At the r²SCAN level, cubic HfWMn4 intermetallic in F-43m shows a cell parameter a of 6.763 Å, a mass per unit volume of 12.50 g/cc, a nearest-neighbor distance averaged over all atoms of 2.518 Å, a minimum first-shell coordination distance d_min of Hf of 2.802 Å and a maximum distance from Hf to its first-shell neighbors of 2.929 Å.
At the HSE06+D3 level, CI4 in I-42m shows a cell parameter a of 6.453 Å, a c-axis lattice parameter of 9.772 Å, a mass per unit volume of 4.241 g/cc and a nearest-neighbor distance averaged over all atoms of 2.151 Å. Experimentally, it has a = 6.42, c = 9.576 Å (298 K, neutron powder diffraction). Experimentally, CI4 (phase not stated) has a density of 4.34 g/cm³.